ScB2N3 (space group P3m1) by DFT-PBEsol (remark: doubtful) -> ⟨ε_∞⟩ 7.651, isotropically averaged refractive index n(λ → ∞) 2.766
Ga2SeS, sheet by revPBE (remark: doubtful) -> VBM depth below vacuum 6.21 eV
zirconium titanium nitride (ZrTi5N6) (space group C2/m) by DFT-PBE (remark: without LO-TO splitting) -> highest optical phonon frequency at Γ 590 cm^-1
Sn2TeS (space group P4/mmm) by DFT-PBEsol -> volume 28.2 Å^3/atom
W-Tc compound W3Tc (space group Pm-3n) by MACE-MPA-0 (machine-learned potential) -> lowest Γ-point phonon frequency excluding acoustic modes (imaginary reported as negative) 79.12 cm^-1
Co-Al compound CoAl5 (space group P4/mmm) by DFT-PBE -> calculated density 3.616 g cm⁻³, ⟨d_NN⟩ 2.639 Å, cell length a 2.802 Å, c 11.34 Å, mean bond length between the Co site and its 12 nearest neighbours 2.585 Å
NaI (space group Fm-3m) by DFT (r2SCAN) -> volume 33.8 Å^3/atom; vs observed: volume = 33.90 Å³/atom (diffraction)
lithium chromium manganese oxide (Li4Cr3MnO8) (space group P-1) by DFT (r2SCAN) -> maximum atom-resolved spin moment 3.710 μB
calcium bismuth oxide (CaBiO3) (space group P2_1/c) by DFT-PBEsol -> E_f -1.94 eV per atom
CoNiGe2 (space group Pmc21), -0.5% uniaxial strain along [010] by DFT (LDA) -> cell length a 3.348 Å, cell length b 5.765 Å, c 5.192 Å, calculated density 8.711 g cm⁻³, ⟨d_NN⟩ 2.289 Å, min. Co–1NN distance 2.284 Å
KAs4O6I (space group P6/mmm), +1% biaxial strain in the (0001) plane by PET-OMat-S (machine-learned potential) -> energy relative to the unstrained structure 1.998 meV/atom, direction-averaged in-plane stress σ_ip (positive for tension) 1.579 GPa
magnesium cadmium zinc oxide (MgCd4Zn3O8) (space group Pm), uniaxial strain ∥ [001]: +1.2% by DFT-PBEsol -> volume 13.9 Å^3/atom
Hg2PCl (space group P3m1) by DFT (r2SCAN) -> E_f -0.18 eV per atom
BiFe2AlO6 (space group R3), -0.8% biaxial strain in the (0001) plane by DFT-PBE -> m_e* 1.71 m_0
GeSi7C8 (space group P3m1), +2% uniaxial strain along [0001], other dimensions held by GFN1-xTB (tight binding) -> m_e* 0.60 m_0
Fe-Co-Pt compound Fe3Co2Pt (space group P4/mmm), -2.25% (001) biaxial strain, out-of-plane dimension fixed by MACE-MPA-0 (machine-learned potential) -> energy relative to the unstrained structure 15.31 meV/atom, direction-averaged in-plane stress σ_ip (positive for tension) -8.975 GPa
HfBaO2S (space group P4/mmm), using the PbHfO2S cell parameters by DFT-PBEsol -> m_e* 0.38 m_0
hafnium selenide (HfSe2), free-standing 2D crystal, biaxial in-plane strain ε = +4% by DFT-PBEsol -> energy relative to the unstrained structure 31.17 meV/atom, mean in-plane 2D stress (positive = tensile) 2.931 N/m
PbSi2Ge3 (space group C222), -1.5% biaxial strain in the (010) plane by DFT-PBE -> N(E) within ~0.4 eV of E_F 0.081 states/eV per atom, energy relative to the unstrained structure 3.794 meV/atom, direction-averaged in-plane stress σ_ip (positive for tension) -1.583 GPa
barium aluminum tin oxide (BaAl2SnO6) (space group P4/mmm), at p = 4 GPa by PET-OMAD-S (machine-learned potential) -> volume 10.5 Å^3/atom
Pb5S2SeTe2 (space group I4mm) by DFT-PBE -> m_e* 1.46 m_0
Pb2ZrHfO6 (space group Pmm2) by DFT-PBEsol -> cell length a 4.107 Å, cell length b 8.219 Å, c 4.210 Å, calculated density 9.114 g cm⁻³, ⟨d_NN⟩ 2.131 Å, shortest interatomic distance involving Pb 2.559 Å
Mo2TiHfCN3 (space group P3m1), uniaxial strain ∥ [1-100]: +2.4% by PET-OMAD-S (machine-learned potential) -> volume 10.4 Å^3/atom
Mn2SeTe (space group P-6m2), uniaxial strain ∥ [0001]: -2.4% by DFT-PBEsol (remark: doubtful) -> N(E) within ~0.2 eV of E_F 0.292 states/eV per atom